When CsPt₂Se₃ (R3̄m) is calculated with HSE06@PBE, the computed band gap is 1.8 eV.

We ran HSEsol on GaIn₃SSe₃ (P3m1) (P = 2 GPa) and found that its computed band gap is 1.3 eV.

We ran HSE06@PBE on O₄SiSn (Cmmm) (under uniaxial strain of +1% in the [001] direction, other dimensions fixed) and found that its computed band gap is 3.5 eV.

We ran PBE0 on zinc metavanadate (ZnV₂O₆) (C2) (+1.6% isotropic strain within the (001) plane) (remark: doubtful: this method may have relaxed the cell to another structure than the given one) and found that its computed band gap is 4.8 eV. As measured, unstrained ZnV2O6 (C2/m) has a band gap of 2.09 eV (powder, diffuse reflectance).

We ran HSE06 on zincblende gallium(III) phosphide and found that its computed band gap is 2.3 eV. Experiment gives GaP (F-43m) a band gap of 2.26 eV (approximate).

We ran HSE06 on a 2D sheet of mercury(II) iodide (HgI₂) and found that its computed band gap is 2.9 eV.

We ran rev-vdW-DF2 on Mo₃Te₈W (Pmm2) and found that its computed band gap is 0.7 eV.

We ran AM05 on HfZr2N3 (P-6m2) (-0.5% biaxial strain in the (0001) plane) and found that its computed band gap is 0.0 eV.

We ran HSE06@PBE on GeN₄SiZn₂ (P2₁) (+6.75% shear deformation between [001] and [010]) and found that its computed band gap is 4.0 eV.

When a sheet of Sn2ZrS6 (on the lattice of Sn2GeS6) is calculated with r2SCAN, the computed band gap is 1.3 eV.

When CdNb₂O₉Sr₃ (P3̄m1) is calculated with PBEsol, the computed band gap is 2.9 eV.

We ran GFN1-xTB (tight binding) on rhombohedral tungsten disulphide (+2% [0001] uniaxial strain) and found that its computed band gap is 1.9 eV. When unstrained WS2 (3R, R3m) is measured, the optical gap is 2.07 eV.

When MnPd (C2/m) (P = 3 GPa) is calculated with PBEsol, the computed band gap is 0.0 eV. As measured, MnPd (P4/mmm) at ambient pressure has a band gap of 0 eV (metallic, no gap).

We ran mBJ on Al₅As₂P₃ (I4̄m2) and found that its computed band gap is 2.2 eV.

When Ga2AlP2As (P3m1) is calculated with PBEsol, the computed band gap is 1.2 eV.

When antifluorite Mg2Ge (Fm-3m) is calculated with GW (G₀W₀@PBE), the computed band gap is 0.5 eV. Measurements on it find a band gap of 0.54 eV (antifluorite, 298 K).

When FeLiP (P4/nmm) is calculated with vdW-DF2, the computed band gap is 0.0 eV.

When Ag₂As₂Ce (P3̄m1) is calculated with PBEsol, the computed band gap is 0.4 eV.

When O₈Ru₃W (C2/m) (-3% isotropic strain within the (010) plane) is calculated with PBEsol, the computed band gap is 0.0 eV.

We ran PBE on HfSi2O6 (C222) (-1% uniaxial strain along [010]) and found that its computed band gap is 4.9 eV.

We ran HSE06@PBE on Ge₃N₈Si₃ (P6̄) (P = 15 GPa) and found that its computed band gap is 5.2 eV.

We ran HSE06@PBE on Ag₂Na₂SeTe (P4mm) and found that its computed band gap is 0.9 eV.

When HgTe₂Zn (P4̄m2) (+1.5% isotropic strain within the (110) plane) is calculated with LDA, the computed band gap is 0.0 eV.

We ran GLLB-SC on Bi₂PbSb₂Te₇ (P3m1) and found that its computed band gap is 0.5 eV.

When Na2ZnTe2 (P21/c) is calculated with HSE06@PBE, the computed band gap is 2.4 eV.

We ran LDA (VWN) on a 2D sheet of carbon (C) (ε_yy = +2%, other strain components zero, y in-plane and ⊥ shortest lattice vector) and found that its computed band gap is 0.0 eV.

We ran HSE06@PBE on In2SeS (Pmn21) (at 4 GPa) and found that its computed band gap is 0.8 eV.

When AlGa₂InO₆ (R3) is calculated with GW (G₀W₀@PBE), the computed band gap is 4.4 eV.

When w-BN (P63mc) (+0.5% biaxial strain in the (10-10) plane) is calculated with PW91, the computed band gap is 5.2 eV. Experimentally, unstrained BN (hexagonal, P63/mmc) has a band gap of 5.9 eV.

We ran PBE0 on O₆Se₂Ti (P2₁/c) (biaxially strained by +1.6% in the (001) plane, cell otherwise fixed) and found that its computed band gap is 4.6 eV.

When C₄SnTi₃ (P4̄3m) is calculated with LDA, the computed band gap is 1.2 eV.

We ran PBEsol on LaAgO2 (R-3m) (on the lattice of LuAgO2) and found that its computed band gap is 2.5 eV.